Pd4AuIn (C2/m) / r²SCAN / ħω_p 6.00 eV / square root of the mean-square Fermi velocity 7.59 ×10⁵ m/s / electrical resistivity times electron MFP 10.7 ×10⁻¹⁶ Ω m² / lowest Drude plasma frequency 5.79 eV / ħω_p (max) 6.17 eV / resistivity × MFP along the best axis 10.3 ×10⁻¹⁶ Ω m²
Ca5MgAu6 (Immm) / r²SCAN / interband part of Im ε(ω) at a photon energy of 0.5 eV 75 / interband part of Im ε(ω) at a photon energy of 0.75 eV 36 / interband part of Im ε(ω) at a photon energy of 1 eV 17 / interband part of Im ε(ω) at a photon energy of 1.25 eV 9.7 / interband part of Im ε(ω) at a photon energy of 1.5 eV 7.2 / interband part of Im ε(ω) at a photon energy of 2 eV 6.4
NiMn5O12 (C2/m) / r2SCAN+U+rVV10 / average Bader volume of Ni 6.8 Å^3 / average Bader volume of Mn 6.8 Å^3 / average Bader volume of O 12.1 Å^3
RbCuC2 (P4/mmm) / r²SCAN / magnitude of the Cu quadrupole coupling constant 99.4 MHz / highest nuclear quadrupole resonance frequency of copper 49.7 MHz / EFG tensor eigenvalue V_zz for C -5.08 ×10²¹ V/m² / C quadrupolar asymmetry parameter η_Q 0.00
SrBi4S7 (Cm) / r2SCAN+rVV10 / linear pressure coefficient of E_g -41.0 meV/GPa / calculated band gap volume deformation potential 1.61 eV / calculated a_V (lowest direct gap) 1.23 eV / bulk modulus (K) 39.3 GPa
ordered W0.5Mo0.5 (P21/m) / r²SCAN / shortest W–Mo bond length 2.73 Å
Cs2Cu2NbTe4 (C222) / r2SCAN+rVV10 / shortest Cu–Te bond length 2.63 Å / shortest Nb–Te bond length 2.67 Å / shortest Cs–Te bond length 3.84 Å
TbNi4Au (F-43m) / r²SCAN / bulk modulus B_0 161 GPa
Sr2Mn(OH)6 (P21/c) / r2SCAN+U / cell volume per atom 10 Å^3/atom; vs experiment: volume 9.65 Å³/atom (298 K, diffraction)
Mg14ZnBi (Amm2) / r²SCAN / ε′(633 nm) -31 / imaginary permittivity ε″ at 633 nm 16
LaCu2F8 (C2) / r²SCAN / per-atom electron population of the occupied La(5d) states 0.8 / La 5d-band center vs. E_F (occupied states) -4.31 eV / per-atom electron population of the occupied La(4f) states 0.2 / La 4f-band center vs. E_F (occupied states) -3.54 eV / per-atom electron population of the occupied Cu(3d) states 8.8 / Cu 3d-band center vs. E_F (occupied states) -3.42 eV
CaIn2Sn2 (Cmcm) / r²SCAN / intensity reflection coefficient at 450 nm 80 % / intensity reflection coefficient at 550 nm 79 % / intensity reflection coefficient at 633 nm 81 % / intensity reflection coefficient at 650 nm 81 %
KMoCl6 (C2/c) / r2SCAN+U+rVV10 / largest sphere-integrated spin magnetisation 0.77 Bohr magnetons / average spin splitting in the highest 1 eV of occupied states 0.017 eV / mean spin splitting ⟨ΔE_s⟩ of the empty bands (lowest 1 eV) 0.047 eV / energy change from the most favourable altermagnetic order to the most favourable competing order 0.2 meV per magnetic atom
Ga7Al5 (C2/m) / r²SCAN / hyperbolic spectral bandwidth Δ(ħω) 0.00 eV / interband ε_2 averaged over 800–2500 nm 118
TiCr6Mn2 (C2/m) / r²SCAN / magnitude of the Mn quadrupole coupling constant 7.83 MHz / highest nuclear quadrupole resonance frequency of manganese 2.13 MHz
TiV2 (I4/mmm) / r²SCAN / interband part of Im ε(ω) at a photon energy of 0.5 eV 61 / interband part of Im ε(ω) at a photon energy of 0.75 eV 45 / interband part of Im ε(ω) at a photon energy of 1 eV 35 / interband part of Im ε(ω) at a photon energy of 1.25 eV 27 / interband part of Im ε(ω) at a photon energy of 1.5 eV 22 / interband part of Im ε(ω) at a photon energy of 2 eV 20
Sc4NiRh3 (P4/mmm) / r²SCAN / heat of formation -0.9 eV/atom
C17H19NO3 (P21) / r2SCAN+rVV10 / per-atom electron population of the occupied N(2p) states 3.4 / centre of gravity of the occupied N 2p states with respect to the top of the valence band -6.54 eV
CoMn2(PO4)3 (P-1) / r2SCAN+U / average partial charge on cobalt by Bader partitioning 1.52 e / average partial charge on manganese by Bader partitioning 2.07 e / average partial charge on phosphorus by Bader partitioning 3.90 e / average partial charge on oxygen by Bader partitioning -1.45 e
SrLaCuTe2Se (Cmcm) / r2SCAN+rVV10 / elastic tensor component C11 84.9 GPa / elastic tensor component C12 32.8 GPa / elastic tensor component C13 22.9 GPa / elastic tensor component C22 68.6 GPa / elastic tensor component C23 32.2 GPa / elastic tensor component C33 85.3 GPa
LaMnOTe2 (C2/m) / r²SCAN / site-resolved magnetic moment (O) 0.04 Bohr magnetons
PtCuAu14 (Amm2) / r²SCAN / per-atom electron population of the occupied Pt(5d) states 9.2 / Pt 5d-band center vs. E_F (occupied states) -2.44 eV / per-atom electron population of the occupied Cu(3d) states 9.8 / Cu 3d-band center vs. E_F (occupied states) -2.05 eV / per-atom electron population of the occupied Au(5d) states 9.8 / Au 5d-band center vs. E_F (occupied states) -4.26 eV
Sc2RuAuC (P4/mmm) / r²SCAN / per-atom electron population of the occupied Sc(3d) states 1.8 / Sc 3d-band center vs. E_F (occupied states) -2.49 eV / per-atom electron population of the occupied Ru(4d) states 7.1 / Ru 4d-band center vs. E_F (occupied states) -2.60 eV / per-atom electron population of the occupied Au(5d) states 9.6 / Au 5d-band center vs. E_F (occupied states) -4.73 eV
La12Co6Au (Im-3) / r²SCAN / ħω_p 1.96 eV / square root of the mean-square Fermi velocity 2.11 ×10⁵ m/s / electrical resistivity times electron MFP 30.1 ×10⁻¹⁶ Ω m² / transport spin polarisation 5 %